hexagonal Lu5Ge3 in P63/mcm, #193 by LAK -> formation energy -0.75 eV per atom [lab value: formation enthalpy -745 kJ/mol (give or take 0.023, at 298 K)]